DFT-PBE predicts that hexagonal AsGa (space group P6_3/mmc) has a density of 6.048 g/cm^3, an average distance from each atom to its closest neighbor of 2.709 Å, a unit-cell edge length a of 3.764 Å, a lattice parameter c of 6.471 Å and a minimum Ga–neighbor distance d_min of 2.709 Å. As measured, AsGa (zincblende, F-43m) has a density of 5.32 g/cm³ (300 K).

DFT-PBEsol gives cubic GaMo4Se8 (+2.4% (110) biaxial strain, out-of-plane dimension fixed) an average distance from each atom to its closest neighbor of 2.458 Å, a minimum distance from Mo to its nearest neighbors of 2.455 Å and a longest Mo–neighbour distance in the first coordination sphere of 2.960 Å.

DFT-PBE gives tetragonal Al3Cu (space group P4/mmm) a density of 3.965 g/cm^3, an average distance from each atom to its closest neighbor of 2.674 Å, a unit-cell edge length a of 2.801 Å, a lattice parameter c of 7.711 Å and a minimum Cu–neighbor distance d_min of 2.631 Å.

MACE-MPA-0+D3(BJ) (machine-learned potential) gives tetragonal HfO6Sr2Ti (space group I4/m) (+1.5% biaxial strain parallel to (001)) an atomic volume of 13.1 Å³ per atom.

PET-MAD-S 1.6 (machine-learned potential) gives rhombohedral KO2Sc (space group R-3m) (+3% axial strain in the [1-100] direction) an elastic strain energy of 7.519 meV per atom and a uniaxial stress (+ tensile, − compressive) of 5.749 GPa.

DFT-PBEsol predicts that monoclinic InO7ScSi2 (space group C2/m) has an atomic volume of 11.8 Å³ per atom.

PET-OMat-S+D3(BJ) (machine-learned potential) gives Bi2Sb2Se3Te3 (space group Cm) a lowest ω_opt(Γ) (< 0 if imaginary) of 33.87 cm⁻¹.

DFT-PBEsol predicts that RuO2 (space group P42/mnm) (-1% biaxial strain in the (001) plane) has an atomic volume of 10.2 Å³ per atom. As measured, unstrained RuO2 (P42/mnm) has a volume of 10.46 Å³/atom (diffraction).